formula; space group; theory; atomic volume [A^3/atom]; measured
IrSiS; P21/c; r2SCAN; 15.7; -
Li2SiTeO6; C2; r2SCAN+rVV10; 10.0; -
NaZnF3 (sodium zinc fluoride); Im-3; r2SCAN; 11.9; NaZnF3 (Pnma): volume = 11.72 Å³/atom (293 K, diffraction)
Na3Tl2Pb2F9; C2/m; r2SCAN; 17.0; -
KReO4; Cmcm; r2SCAN+rVV10; 17.6; KReO4 (I41): volume = 16.84 Å³/atom (diffraction)
intermetallic SrPt2; P63/mmc; r2SCAN; 20.1; -
Ca2NI; R-3m; r2SCAN; 22.8; -
rubidium lithium zinc sulfide (RbLiZnS2); I-4m2; PBE; 22.3; -